DFT results

At the PET-OMat-S (machine-learned potential) level, tetragonal Mg2RhAu4 [I4/mmm, #139] shows a formation enthalpy of -0.41 eV atom⁻¹. According to DFT-r2SCAN, monoclinic CsK2Rb2F5 [C2/m, #12] has a lattice parameter a of 13.17 Å, a b of 3.935 Å, a cell length c of 9.677 Å, a crystallographic density Dx of 3.625 g/cm³, an average nearest-neighbor distance of 2.719 Å and an interaxial angle β in the conventional cell of 119.4 deg. At the DFT-PBEsol level, rhombohedral RbTlTe [R3m, #160] shows a formation enthalpy of -0.59 eV atom⁻¹. According to PET-OMAD-S (machine-learned potential), tetragonal CdMgSSe [P-4m2, #115] (remark: without LO-TO splitting) has a highest phonon wavenumber at q = 0 (without LO–TO splitting) of 345 cm⁻¹. According to r²SCAN+rVV10, tetragonal IrCuZn4 [P4/mmm, #123] has a near-Fermi-level density of states (DOS, window half-width ≈ 0.2 eV) of 0.307 states/eV per atom. According to DFT-PBEsol, ScSi2 [I41/amd] has a crystallographic density Dx of 3.302 g/cm³, an average nearest-neighbor distance of 2.492 Å, a lattice parameter a of 3.673 Å, a cell length c of 15.07 Å and a mean distance d_avg of the 12 nearest atoms from the Sc site of 2.960 Å. At the DFT-HSE06 level, alpha-cristobalite SiO2 (-1% (110) biaxial strain) shows a mean atomic volume of 14.8 Å³/atom. When unstrained SiO2 (P41212) is measured, the volume is 14.27 Å³/atom (diffraction). According to DFT-r2SCAN, MgCuP [P4/nmm] has a CBM effective mass of 0.47 m_e.